At the DFT-PBE level, Pt6Ge2Si in P-6 shows an average DOS within approximately ±0.4 eV of the Fermi level of 0.211 states/eV per atom.
According to DFT-PBE, a S dopant on a Se site (SSe) in pyrite-type PdSe2 (1 out of 16) has a cell length a of 6.250 Å, a doped-site bond distance d_avg, averaged over the 4 nearest neighbours of 2.503 Å and a relative change in mean atomic volume of -0.862 %.
According to DFT-PBE, Cd3Zn3S4Se2 in P3m1 has a cell volume per atom of 24.2 Å^3/atom.
According to DFT-PBE, a neutral P vacancy defect (VP) (site 1 of 3) in Li3AgBe4P4 in I4mm (24-atom supercell, referenced to the pure elements) has an E_f of 2.16 eV.
According to BLYP, LaBC in I4mm has an average DOS within approximately ±0.4 eV of the Fermi level of 0.416 states/eV per atom.
At the DFT-PBE level, MnZn (110) in Pm-3m (film 6.2 angstroms in thickness) shows an average DOS within approximately ±0.2 eV of the Fermi level of 0.837 states/eV per atom, a spin polarization near the Fermi level of -54.34 % and a maximum atom-resolved spin moment of 3.350 μB.
At the PBE+D3(BJ) level, a sheet of Sb4S3Se3 in Pmn2_1 (1-layer-thick film) (remark: doubtful) shows a CBM depth below vacuum of 4.40 eV.
According to DFT-PBE, a Sn dopant on a W site (SnW) (next to 3 Ge and 7 Si) in W2Mo2Ge3Si5 in Amm2 (25% Sn doping) has an average DOS within approximately ±0.4 eV of the Fermi level of 0.352 states/eV per atom.
According to PET-MAD-S 1.6 (machine-learned potential), HfTaC2 (110) in P4/mmm (film 4.6 angstroms in thickness) has a surface energy per unit area of 1.88 J/m2.
According to PBE+D3, a sheet of Bi3SbSe3Te3 in Pm (1-layer-thick film) (remark: doubtful) has a VBM depth below vacuum of 5.69 eV.
At the DFT-PBEsol level, NiCu2 (110) in Fm-3m (film 11.3 angstroms in thickness) (remark: doubtful: it includes the strain energy of another functional's geometry) shows a surface energy per unit area of 1.51 J/m2.
According to PET-OMat-S (machine-learned potential), TaTe4 in P4/mcc has a cell volume per atom of 30.0 Å^3/atom. Experiment gives TaTe4 (P4cc) a volume of 28.89 Å³/atom (diffraction).
At the MACE-MPA-0 (machine-learned potential) level, NbTa3O8 in C2/m shows a cell volume per atom of 12.1 Å^3/atom.
According to PET-OMAD-S (machine-learned potential), HfWO4 (100) in P-1 (film 15.0 angstroms in thickness) has a surface energy per unit area of 1.82 J/m2.
At the DFT-PBE level, Ti3NbN4 (100) in I4/mmm (film 10.7 angstroms in thickness) shows a vacuum work function of 2.96 eV.
According to DFT-PBEsol, a (110) film of FeRh (approximately 10 Å thick, with Mn on the outermost Fe sites) has a mean nearest-neighbour distance of 2.531 Å, a vertical distance between the top and bottom atoms of 8.636 Å and a separation between a replacement atom and the closest atom in the rest of the thin film of 2.576 Å.
According to RPBE, the (100) surface of HfCoNiSi2 in I-4m2 (7.4 Å film) (remark: doubtful: it includes the strain energy of another functional's geometry) has a surface energy per unit area of 2.32 J/m2.
At the GFN1-xTB (tight binding) level, SnGe2Si in I2_12_12_1 shows a cell volume per atom of 25.4 Å^3/atom.
At the r2SCAN+D3(BJ) level, a sheet of MoSSe in P-3m1 (2 ML) shows an energy of cleavage of 0.46 J/m2.
According to LAK, Cr2Te3 in R-3 (remark: doubtful: it includes the strain energy of another functional's geometry) has a ΔE_f of -0.34 eV per atom.
According to DFT-PBEsol, the (001) surface of CoPtGeSi in P21 (5.5 Å film) has a calculated band gap of 0.00 eV.
According to DFT-PBEsol, Ga2AlP2As (11-20) in P3m1 (film 3.9 angstroms in thickness) has a CBM depth below vacuum of 3.81 eV.
At the HSE06@PBE level, MgCdTe2 in P3m1 shows a calculated largest energy gap near the Fermi level of 2.178 eV and a calculated gap between the highest occupied and lowest unoccupied levels of 2.178 eV.
According to DFT-PBEsol, L12 AuPd3 (111) (film 9.1 angstroms in thickness) has an average DOS within approximately ±0.2 eV of the Fermi level of 1.520 states/eV per atom.